Compound; Symmetry; System; Functional; Calculated bandgap [eV]; experimental value
RaMgPH; P3m1; under biaxial strain of +0.5% in the (0001) plane; HSE06; 2.7; -
La2CaAl; P4/mmm; -; HISS+SOC; 0.0; -
In3Ga3Se2STe3; P1; -; HISS; 1.3; -
VNi2; Immm; on the lattice of MoNi2; HSE06; 0.0; -
white tin (Sn); -; +1.5% [100] uniaxial strain, lateral dimensions fixed; HSE06; 0.0; unstrained Sn (I41/amd): band gap 0 eV (a metal, no gap)
HfRhPtGa intermetallic; I-4m2; -; HSE06; 0.0; -
AgCoP; F-43m; -; PBEsol+DMFT; 0.0; -
strontium telluride SrTe; P6_3/mmc; P = 4.5 GPa; DD-r²SCANH; 2.9; SrTe (Fm-3m) at ambient pressure: smallest direct gap 3.6 eV (optical spectroscopy)
indium bismuth antimonide In4BiSb3; I4mm; P = 2 GPa; LDA; 0.0; -
scandium indium nitride ScInN2; Pmmn; P = 6 GPa; TPSS; 1.8; -
platinum boride PtB; P6_3/mmc; -; HSE06; 0.0; -
beryllium lead antimonide BePbSb2; I-42d; under biaxial strain of -1% in the (100) plane; PBEsol; 0.0; -
Sc3BiSeTe5; Cm; under biaxial strain of +1% in the (100) plane; LDA; 0.7; -
PbSnSSe; Cm; -; vdW-DF3-opt1; 0.6; -
Sr2Ga2Al2TeS7; Cm; +2.4% [100] uniaxial strain, lateral dimensions fixed; PBEsol; 2.6; -
MgCN2; R-3m; -; LDA; 3.6; -